compound & space group & functional & mean atomic volume [Å³/atom] & measured \\
\hline
Na$_{2}$La$_{2}$Sb$_{2}$O & No. 44 & MACE-MPA-0 (machine-learned potential) & 27.5 & - \\
AlInBAs3 & P3m1 & DFT-PBE & 22.2 & - \\
Ru & No. 63 & DFT-PBE & 13.8 & Ru (P63/mmc): volume = 13.55 Å³/atom (diffraction) \\
BiSbTe$_{3}$ & No. 8 & PBE+D3(BJ) & 32.5 & - \\
TiV2WO10 & Pmn21 & DFT-r2SCAN & 15.5 & - \\
ordered Sn$_{0.5}$Si$_{0.5}$O$_{2}$ & No. 65 & rigid-ion Morse (force field) & 10.1 & - \\
In$_{6}$Ga$_{6}$TeS$_{2}$Se$_{9}$ & No. 157 & PBE+D3(BJ) & 27.1 & - \\
Heusler MnFe$_{2}$Si & - & MACE-MPA-0 (machine-learned potential) & 10.9 & volume = 10.92 Å³/atom (diffraction) \\